We ran HSE06+D3(BJ) on C12H12O4 in C2/m (external pressure of 1.5 GPa) and found that its cell volume per atom is 8.0 Å3/atom. Experimentally, C12H12O4 (C2/m) at ambient pressure has a volume of 9.20 Å³/atom (293 K, diffraction).